crystal  space group  case  theory  result  observed
BeCo2Mo2Si  Cmcm, no. 63  -  DFT-r2SCAN  magnetic moment per atom 0.3 Bohr magnetons per atom  -
TiSi2O6  Fdd2, no. 43  -  DFT-HSE06  magnetic moment per atom 0.0 Bohr magnetons per atom  -
ThYLa2N4  R-3m, no. 166  -  DFT-PBEsol  ρ 8.07 g cm⁻³; E_hull (compound itself excluded from the hull) 28 meV/atom; DOS at EF 0.21 per eV per atom  -
Hf2B3Sb  P-3m1  -  r²SCAN+rVV10  formation enthalpy -0.9 eV per atom  -
Ca8H16TeO15  Cm, no. 8  -  r²SCAN+rVV10  bulk modulus B 21 GPa  -
TaHf2Ba2RbO9  Cmcm, no. 63  -  DFT-r2SCAN  formation enthalpy -3.4 eV per atom  -
metallic rhodium (Rh)  Cm, no. 8  -  DFT-PBEsol  cell volume per atom 14 Å3/atom  Rh (Fm-3m): volume 13.75 Å³/atom (diffraction)
MoVN3(112) surface  Cmcm, no. 63  -  DFT-r2SCAN  specific surface energy 1.4 J m⁻²  -
GeSiS3  P21/c  -  G0W0 with spin-orbit coupling  calculated band gap 3.3 eV  -
ordered PtGe0.5Si0.5(100) surface  P21/c, no. 14  slab: large  the study of adsorption in BEEF-vdW (on RPBE's structures)  BEEF-vdW ensemble uncertainty in the H adsorption energy 0.07 eV; BEEF-vdW ensemble spread in ΔE_ads(CO) 0.14 eV; BEEF-vdW error estimate for the adsorption energy of H relative to that of CO 0.13 eV  -
Sn7Te8  P4/mmm, no. 123  -  r²SCAN+rVV10  cell volume per atom 32 Å3/atom  -
CaGe2O5  P-1  (110) surface  DFT-r2SCAN  ionization energy 6.9 eV  -
ferrous tantalate (FeTa2O6)  P42/mnm, no. 136  -  r²SCAN+rVV10  ρ 8.28 g cm⁻³; E_hull (compound itself excluded from the hull) -14 meV/atom; cohesive energy of the solid 7.08 eV per atom  density 7.9 g/cm³ (tapiolite, 298 K)
PtReHf2  Fm-3m, no. 225  -  DFT-r2SCAN  magnetic moment per atom 0.0 Bohr magnetons per atom  -
V5B12  C2/m, no. 12  -  DFT-r2SCAN  cell volume per atom 8 Å3/atom  -
WTiC2  R3m, no. 160  -  DFT-r2SCAN  cell volume per atom 10 Å3/atom  -